| formula | space group | theory | remark | result | experiment |
|---|---|---|---|---|---|
| LuMn3B2(21-31) surface | P6/mmm | r²SCAN | - | surface energy γ 2.29 J m⁻² | - |
| In4PS3 | I4/mmm | r2SCAN+rVV10 | - | ΔE_f -0.51 eV/atom | - |
| CuSbS | Pnma | r²SCAN | - | volume 22.5 Å³ per atom | - |
| Nd2Ga2Ge | Cmcm | r²SCAN | - | E_p,mid/E_p,max of the three principal plasma energies 0.80; solar-weighted absorptance of a planar surface 52 %; T_vis (daylight, 10 nm thick film) 27 %; −ε_1/ε_2 at 633 nm 0.00; spectral reflectance at 633 nm 43 %; polarization-dependent reflectance difference (633 nm) 4 points | - |
| Sc6FeSb2 | P-62m | r2SCAN, for the best-conducting or the mean polarisation | above a zero of ε1 at 0.47 eV that is too damped to count | E_pl of the lowest plasmon mode (best-conducting or average polarization) 14.86 eV | - |
| Th3P4-type Nd3Te4 | - | r²SCAN | - | volume 31.2 Å³ per atom | volume = 29.95 Å³/atom (diffraction) |
| Hg2SnSe4 | I-4 | r2SCAN+rVV10 | - | volume 28.1 Å³ per atom | volume = 27.55 Å³/atom (diffraction) |
| YSc3O6 | P2_1/m | HSE06 | - | theoretical direct band gap 4.27 eV; theoretical E_g^SOC 4.27 eV | - |